Calculated properties

According to HSE06, rhombohedral copper aluminum disulfide (CuAlS2) (R-3m) has an average volume per atom of 19 Å³ per atom. As measured, CuAlS2 (I-42d) has a volume of 18.57 Å³/atom (diffraction).
At the evGW0@r2SCAN level, Cs2AgInCl6 double perovskite (Fm-3m) shows a calculated lowest direct bandgap of 2.970 eV.